At the r²SCAN level, AlB3P2Sb2 in Cmm2 shows a lattice constant a of 7.166 Å, a lattice constant b of 7.327 Å and a lattice constant c of 5.196 Å. According to GGA-PBE, MoN$_{4}$W$_{3}$ in #8 has a lattice constant a of 7.621 Å, a lattice constant b of 2.872 Å and a lattice constant c of 7.647 Å. At the GGA-PBEsol level, Mn substituting for Ti (site 2 of 3) in Ti3VSi4 in Pmmm (16.7% Mn) shows a lattice constant a of 3.457 Å, a lattice constant b of 4.191 Å, a lattice constant c of 7.447 Å, a mean distance from the doped site to its 12 nearest neighbours of 2.676 Å and a change in volume per atom of -2.013 %. Measurements on CoSi2 (Fm-3m) find a = 5.365 Å (cubic) and a density of 5 g/cm³ (cubic). At the r²SCAN level, fluorite-type cobalt disilicide in #225 shows a lattice constant a of 5.313 Å, a density of 5.097 g/cm³, a mean distance to the nearest neighbour of 2.301 Å and a shortest distance between two atoms of 2.301 Å. At the GGA-PBEsol level, Cl substituting for O (next to 1 Nb and 2 Ta) in TaNbO5 in Pmc21 (1 in 20) shows a lattice constant a of 3.806 Å, a lattice constant b of 7.344 Å, a lattice constant c of 6.413 Å, a mean distance from the doped site to its 3 nearest neighbours of 2.586 Å and a change in volume per atom of 4.263 %. At the DFT-LDA level, As$_{8}$Ga$_{5}$In$_{3}$ in #38 shows a lattice constant a of 4.081 Å, a lattice constant b of 16.32 Å and a lattice constant c of 11.57 Å. At the GGA-PBE level, Li$_{2}$PtSb in #216 shows a lattice constant a of 6.361 Å, a density of 8.537 g/cm³, a mean distance to the nearest neighbour of 2.754 Å and a shortest distance between two atoms of 2.754 Å. According to GGA-PBEsol, HfZrO4 in P-4m2 has a lattice constant a of 3.569 Å, a lattice constant c of 5.154 Å, a density of 8.440 g/cm³, a mean distance to the nearest neighbour of 2.067 Å and a mean distance from Zr to its 4 nearest neighbours of 2.073 Å. At the r²SCAN level, MgO$_{2}$Zn in #187 shows a lattice constant a of 3.472 Å, a lattice constant c of 4.276 Å, a density of 4.527 g/cm³, a mean distance to the nearest neighbour of 2.004 Å and a shortest distance between two atoms of 2.004 Å. According to r²SCAN, the In$_{Sn}$ defect (next to 3 Ge and 1 Si) in Ge$_{3}$SiSn$_{2}$ in #156 (1 in 8) has a lattice constant a of 4.184 Å, a lattice constant c of 10.36 Å, a mean distance from the doped site to its 4 nearest neighbours of 2.587 Å and a change in volume per atom of -0.208 %. Measurements on Co3Ta (Pm-3m) find a = 3.67 Å (diffraction) and a density of 12.25 g/cm³ (α, Cu3Au type, X-ray density, metastable phase, X-ray diffraction). At the GGA-PBEsol level, gamma′-Co$_{3}$Ta shows a lattice constant a of 3.586 Å, a density of 12.89 g/cm³, a mean distance to the nearest neighbour of 2.535 Å and a shortest distance between two atoms of 2.535 Å. At the GGA-PBE level, a (10-10) film of zirconium(III) nitride (ZrN) (about 8 Å thick) shows a lattice constant a of 3.194 Å, a lattice constant b of 5.495 Å, a mean distance to the nearest neighbour of 2.243 Å and a height between the outermost atoms of 6.912 Å.